Simulation summary

Sc<sub>4</sub>GeS<sub>3</sub> (space group #47) by DFT (r2SCAN) → formation energy -1.85 eV/atom
PtSiP (space group #14) by DFT (r2SCAN) → formation energy -0.61 eV/atom
InGe<sub>3</sub>Te (space group #156) by r2SCAN+rVV10 → formation energy -0.06 eV/atom
Ra<sub>2</sub>PbTiO<sub>6</sub> (space group #99) by DFT (r2SCAN) → formation energy -2.57 eV/atom
TiTa<sub>3</sub> (space group #223) by DFT (r2SCAN) → formation energy 0.03 eV/atom
CrRh<sub>3</sub>O<sub>6</sub> (space group #146) by DFT (r2SCAN) → formation energy -1.26 eV/atom
CuPd4O5 (space group C2/c) by r2SCAN+U → formation energy -0.70 eV/atom
Ba7SrCaSi12O15(CN2)6N8 (space group P1) by PBE0 → formation energy -1.78 eV/atom
KIrAs (space group #129) by DFT (r2SCAN) → formation energy -0.47 eV/atom
NaCaPbInSe<sub>4</sub> (space group #15) by DFT (r2SCAN) → formation energy -1.20 eV/atom
Tl<sub>2</sub>AlTa<sub>2</sub>VO<sub>10</sub> (space group #33) by DFT (r2SCAN) → formation energy -2.60 eV/atom
LaPtTaO<sub>6</sub> (space group #149) by DFT (r2SCAN) → formation energy -2.50 eV/atom
ScAl<sub>20</sub>N<sub>19</sub> (space group #156) by DFT (r2SCAN) → formation energy -1.53 eV/atom
PbVO<sub>3</sub> (space group #11) by r2SCAN+U → formation energy -2.06 eV/atom
Zr<sub>4</sub>Pd<sub>2</sub>N (space group #227) by DFT (r2SCAN) → formation energy -1.01 eV/atom
ScCuSn (space group #216) by DFT (r2SCAN) → formation energy -0.60 eV/atom
Ti<sub>3</sub>NbC<sub>3</sub>N (space group #123) by DFT (r2SCAN) → formation energy -1.16 eV/atom
Li2PbNiO4 (space group P4122) by r2SCAN+U → formation energy -1.53 eV/atom
ordered In<sub>0.5</sub>Ga<sub>1.5</sub>O<sub>3</sub> (space group #8) by hybrid DFT (HSE06) → formation energy -1.86 eV/atom
Ga3Al5O12 (space group P1) by hybrid DFT (HSE06) → formation energy -2.70 eV/atom
Sr4TiTa3O12 (space group Cmmm) by DFT (r2SCAN) → formation energy -3.24 eV/atom
TlF (thallium monofluoride) (space group #129) by r2SCAN+rVV10 → formation energy -1.90 eV/atom [experiment: TlF (α): formation enthalpy -77.8 kcal/mol (298 K)]
Rh3IrW2O12 (space group Cmm2) by r2SCAN+U → formation energy -1.49 eV/atom
CdZn<sub>2</sub>Ge<sub>3</sub>As<sub>2</sub>P<sub>4</sub> (space group #43) by DFT (r2SCAN) → formation energy -0.22 eV/atom
zinc-blende manganese monoselenide (space group #216) by r2SCAN+rVV10 → formation energy -0.91 eV/atom [experiment: MnSe (Fm-3m): formation enthalpy -156 kJ/mol (give or take 0.054, at 298 K, by Knudsen effusion)]
Cu<sub>2</sub>Nb<sub>4</sub>O<sub>11</sub> (space group #9) by DFT (r2SCAN) → formation energy -2.43 eV/atom
Hf2OsRh (space group Fm-3m) by DFT (r2SCAN) → formation energy -0.84 eV/atom
Cr3Si-type Nb<sub>3</sub>Sb by DFT (r2SCAN) → formation energy -0.36 eV/atom
Ir2SiSb2Te (space group P21) by HSEsol → formation energy -0.58 eV/atom
AgCu<sub>2</sub>Sc<sub>3</sub>TeSe<sub>5</sub> (space group #157) by DFT (r2SCAN) → formation energy -1.17 eV/atom
LiAg3Si2O6 (space group C2/m) by r2SCAN+rVV10 → formation energy -1.88 eV/atom
cupric molybdate-III (space group #2) by r2SCAN+U → formation energy -1.56 eV/atom [experiment: formation enthalpy -225 kcal/mol (298 K)]